With MACE-MPA-0 (machine-learned potential), we obtain for orthorhombic In₂Ru₃Mn₃C₂ (Pmmm) (remark: not the ground state) a G_VRH of 89.41 GPa, a Hill-averaged Young's modulus of 231.0 GPa and a ΔE relative to the P4̄m2 configuration of -17.07 meV per atom.

Calculations on Hg2TeO3 (Pma2) (at 1 GPa) with r²SCAN+D3(BJ) yield an atomic volume of 18.7 Å^3/atom. Experimentally, Hg2TeO3 (Pma2) at ambient pressure has a volume of 19.69 Å³/atom (diffraction).

Calculations on orthorhombic NbTaC₂ (Pmm2) with GGA-PBEsol yield a theoretical bandgap energy of 0.00 eV.

With r²SCAN, we obtain for nitratine (NaNO₃) (R3̄c) (-0.5% uniaxial deformation along [112̄0]) a conduction-band effective mass of 2.56 m_0.

Calculations on trigonal Zn₃S₂Se (P3m1) (+1.2% (0001) biaxial strain) with GGA-PBEsol yield an energy relative to the unstrained structure of 2.515 meV per atom and a direction-averaged in-plane stress σ_ip (positive for tension) of 1.763 GPa.

Calculations on rhombohedral Ti₂CaBaO₆ (R3m) (constrained to the BaSrTi₂O₆ lattice) with r²SCAN yield a theoretical E_g (direct) of 2.799 eV.

With optB88-vdW, we obtain for monoclinic Sb₄O₃S₃ (C2) (remark: doubtful: it includes the strain energy of another functional's geometry) a formation energy of -0.86 eV per atom.

Calculations on monoclinic Cu₂GeO₂ (C2/c) with r²SCAN yield a theoretical E_g (direct) of 1.503 eV.